Calculated properties

When LuScAl2O6 (space group R3) is calculated with MACE-MPA-0 (machine-learned potential), the bulk modulus is 160 GPa.
When ScSnTe (space group P4/nmm) (-0.5% biaxial strain in the (001) plane) is calculated with LDA (remark: without LO-TO splitting), the highest zone-center phonon frequency is 204 cm⁻¹.
When PbTlTeCl (space group R3m) is calculated with PET-OMAD-S (machine-learned potential), the elastic constant C44 is 11.48 GPa, the Poisson's ratio (Hill average) is 0.348, the longitudinal speed of sound in a polycrystal is 2.362 km/s, the transverse speed of sound in a polycrystal is 1.140 km/s and the elastic Debye temperature is 118.9 K.
When Zn₃CaSe₄ (space group Pm) is calculated with WC (remark: doubtful: it includes the strain energy of another functional's geometry), the formation energy is -0.87 eV per atom.
We ran PBEsol on Au₂Te₂Se (space group C2/m) and found that its bulk modulus is 90 GPa.
We ran r2SCAN on Cu₂Cs₂Cl₂IBr (space group Amm2) and found that its static dielectric constant is 6.5.
When Ge₂MoSiO₆ (space group R3) is calculated with rVV10, the density of states within about 0.4 eV of the Fermi level is 0.321 states/eV per atom, the spin polarisation near the Fermi level is 99.38 %, the highest zone-centre vibration of the computed cell is 644.5 cm⁻¹ and the largest spin moment on one atom is 1.245 μB.
We ran HISS on CdPtSc (space group I4mm) and found that its theoretical band gap is 0.00 eV.
When Na2CdZn3AlGaS8 (space group P1) is calculated with MACE-MPA-0 (machine-learned potential), the shear modulus (Hill average) is 19.38 GPa, the Young's modulus (Hill average) is 51.76 GPa, the Poisson's ratio (Hill average) is 0.335, the longitudinal speed of sound in a polycrystal is 4.914 km/s, the transverse speed of sound in a polycrystal is 2.446 km/s and the elastic Debye temperature is 288.7 K.
When ZrOHI (space group R-3m) (under an applied pressure of 8 GPa) is calculated with r2SCAN+D3(BJ), the lowest optical phonon at the zone centre (negative if imaginary) is 69.81 cm⁻¹.
When SnAs₂S₂Te₂ (space group R3m) (using the SnSb₂S₂Te₂ cell parameters) is calculated with rVV10, the theoretical band gap is 0.00 eV.
We ran r2SCAN on Sn₅SSeTe₃ (space group Cm) and found that its shear modulus (Hill average) is 18.61 GPa, its Young's modulus (Hill average) is 46.41 GPa, its Poisson's ratio (Hill average) is 0.247, its longitudinal speed of sound in a polycrystal is 3.048 km/s and its transverse speed of sound in a polycrystal is 1.768 km/s.
When ScTiMn4 (space group F-43m) (-1% biaxial strain in the (111) plane) is calculated with PBEsol, the lowest optical phonon at the zone centre (negative if imaginary) is 171.3 cm⁻¹.
When Na₃HF₂ (space group Immm) (under uniaxial strain of -1.6% in the [001] direction) is calculated with HSE06, the theoretical band gap is 5.99 eV.
We ran PBEsol on Zn₂Au₂SrMg (space group P-3m1) and found that its formation energy is -0.52 eV per atom.
We ran r2SCAN on Hg₂Cd₂Mg₂Te₃S₃ (space group C2) and found that its bulk modulus is 47 GPa.
When NiHfC (space group P-62m) is calculated with PBEsol, the volume is 10.9 Å³ per atom.
We ran LAK on ZnAl₅ (space group P-6m2) and found that its density of states within about 0.2 eV of the Fermi level is 0.344 states/eV per atom.
We ran PBEsol+D3 on GaCu₂BS₄ (space group I-4) and found that its theoretical band gap is 1.75 eV.
We ran r2SCAN on InScYN₃ (space group P3m1) (-0.75% equibiaxial strain in (10-10)) and found that its lattice constant c is 7.959 Å, its density is 6.297 g/cm³, its mean distance to the nearest neighbour is 2.309 Å, its shortest distance from In to its first shell of neighbours is 2.323 Å, its longest distance from In to its first shell of neighbours is 2.377 Å and its strain normal to the (10-10) plane is 0.460 %.
We ran HLE16 on Lu₄C₃ (space group I-43d) and found that its hole mass (harmonic mean over directions) is 0.242 m_e.
We ran PBEsol on NbWSi₂ (space group P4mm) and found that its resistivity times mean free path, ρλ (mean over directions) is 15.25 10⁻¹⁶ Ω m², its resistivity times mean free path, ρλ (in the basal plane) is 12.14 10⁻¹⁶ Ω m², its resistivity times mean free path, ρλ (along c) is 31.34 10⁻¹⁶ Ω m², its Poisson's ratio (Hill average) is 0.257, its longitudinal speed of sound in a polycrystal is 6.369 km/s and its transverse speed of sound in a polycrystal is 3.643 km/s.
We ran rev-vdW-DF2 on Mn₂Ge (space group P6₃/mmc) (+0.5% equibiaxial strain in (0001)) and found that its density of states within about 0.2 eV of the Fermi level is 0.959 states/eV per atom, its spin polarisation near the Fermi level is -18.06 %, its largest spin moment on one atom is 2.284 μB, its energy relative to the unstrained cell is 0.642 meV/atom and its mean in-plane stress, positive in tension is 2.034 GPa.
When Al₂Cu₃Ta (space group P4/mmm) is calculated with PBEsol (remark: without LO-TO splitting), the highest zone-center phonon frequency is 310 cm⁻¹.
When Zn₃CdSe₄ (space group R3m) (under an applied pressure of 3 GPa) is calculated with HSE06, the theoretical band gap is 2.01 eV. As measured, Zn3CdSe4 (alloy, F-43m) has a band gap of 2.46 eV (film, 15 K, photoluminescence).
When AlNbTiN (space group P-6m2) is calculated with MS-B86bl, the formation energy is -0.93 eV per atom.
When Al₂GaAg₂ (space group P2/m) is calculated with vdW-DF-cx, the density of states within about 0.2 eV of the Fermi level is 0.369 states/eV per atom.
We ran HSE06+BSE on CaAl2O4 (space group P21/m) and found that its binding energy of the lowest direct exciton is 0.938 eV and its refractive index at 589 nm with excitons is 1.786. In experiments on CaAl2O4 (P21/c), the refractive index is 1.643 (at 589 nm, single value).
When ThLi₂Rb₂O₄ (space group C2/m) is calculated with PBEsol, the theoretical band gap is 2.81 eV.
We ran PBEsol on WMoRuCo (space group Pmm2) and found that its density is 13.41 g/cm³, its mean distance to the nearest neighbour is 2.630 Å, its lattice constant a is 2.726 Å, its lattice constant b is 4.319 Å, its lattice constant c is 4.626 Å and its mean distance from the Co site to its 12 nearest neighbours is 2.677 Å.
We ran PBEsol on Al₅N₂As₂Sb (space group R3m) and found that its volume is 18.1 Å³ per atom.
We ran PBEsol on CuCsO (space group Cmcm) and found that its lowest optical phonon at the zone centre (negative if imaginary) is 36.39 cm⁻¹, its mean lattice thermal conductivity at 300 K is 1.269 W/(m K) and its mean lattice thermal conductivity at 300 K with a single isotope of each element is 1.282 W/(m K).